With PET-OMAD-S (machine-learned potential), we obtain for BiIrSc (F-43m) a cell volume per atom of 21.8 A^3/atom.
With DFT (PBEsol), we obtain for SnNi<sub>2</sub>Sb (P-6m2) a cell volume per atom of 16.7 A^3/atom.
With DFT (PBEsol), we obtain for CdKFBrCl (Pm) a cell volume per atom of 26.7 A^3/atom.
Calculations on MgCd<sub>4</sub>S<sub>3</sub>Te<sub>2</sub> (Cm) with HSE06 hybrid DFT yield a cell volume per atom of 28.7 A^3/atom.
Calculations on Bi<sub>2</sub>In<sub>3</sub>Au<sub>9</sub>Sb (R3) with r2SCAN meta-GGA yield a cell volume per atom of 22.9 A^3/atom.
With HSE06 hybrid DFT, we obtain for CsBr2F (P4/mmm) a cell volume per atom of 34.4 A^3/atom.
With rev-vdW-DF2, we obtain for In<sub>4</sub>Sc<sub>2</sub>Te<sub>3</sub>S<sub>5</sub> (Pm) a cell volume per atom of 27.7 A^3/atom.
With r2SCAN meta-GGA, we obtain for CsBiH (P-1) a cell volume per atom of 37.3 A^3/atom.
Calculations on PdCaP (Pmc2<sub>1</sub>) with r2SCAN+SOC yield a cell volume per atom of 19.8 A^3/atom.
Calculations on cobaltite (cobalt sulfarsenide) with r2SCAN+rVV10 yield a cell volume per atom of 14.2 A^3/atom. As measured, it has a volume of 14.49 Å³/atom (diffraction).
With DFT-LDA, we obtain for uranium antimonide (Fm-3m) a cell volume per atom of 27.5 A^3/atom. Measurements on it find a volume of 29.85 Å³/atom (diffraction).
Calculations on LaPd2Sb2 (P4/nmm) with DFT (PBEsol) yield a cell volume per atom of 22.3 A^3/atom.